First-principles data

Within OFR2, ordered Ti₂Ga₀.₅Al₀.₅N (#187) is found to have a volume per atom of 12.8 Å³/atom.
trimanganese silicide (Mn₃Si) (#223) (pressure: 2 GPa) was studied in SevenNet-0 (machine-learned potential), where its volume per atom equals 10.9 Å³/atom. Experimentally, Mn3Si (Fm-3m) at ambient pressure has a volume of 11.67 Å³/atom (diffraction).
Within PBEsol, Ru₂Ge₃ (#167) (+0.5% isotropic strain within the (101̄0) plane) is found to have a volume per atom of 16.8 Å³/atom. As measured, unstrained Ru2Ge3 (Pbcn) has a volume of 14.68 Å³/atom (diffraction).
Within r2SCAN, ordered Al₂SiSe₀.₅S₀.₅ (#39) is found to have a volume per atom of 22.5 Å³/atom.
Sr₂Co₃Sb₄ (#115) was studied in r2SCAN, where its volume per atom equals 23.1 Å³/atom.
ordered Ag₂In₀.₅Ga₀.₅ (#63) (-1.5% isotropic strain within the (100) plane) was studied in HSE06, where its volume per atom equals 18.1 Å³/atom.
Ag₅Cu₃ (#38) (uniaxial strain ∥ [010]: +1.6%) was studied in EAM (force field), where its volume per atom equals 15.5 Å³/atom.
Within r2SCAN, Hf₄Ru₃Zn (#123) is found to have a volume per atom of 17.1 Å³/atom.
AlP₅N₅As (#187) was studied in r2SCAN+D3(BJ), where its volume per atom equals 13.6 Å³/atom.
Within SevenNet-l3i5 (machine-learned potential), TiW₂AlC₂ (#194) (+3% isotropic strain within the (0001) plane) is found to have a volume per atom of 12.8 Å³/atom.
Within GFN1-xTB (tight binding), rock-salt indium(III) phosphide (uniaxial strain ∥ [110]: +1.6%) is found to have a volume per atom of 20.2 Å³/atom. Experiment gives unstrained InP (F-43m) a volume of 25.27 Å³/atom (diffraction).
Within PBEsol, copper iron sulfide (CuFeS₂) (#82) is found to have a volume per atom of 16.9 Å³/atom. Experiment gives CuFeS2 (I-42d) a volume of 18.22 Å³/atom (diffraction).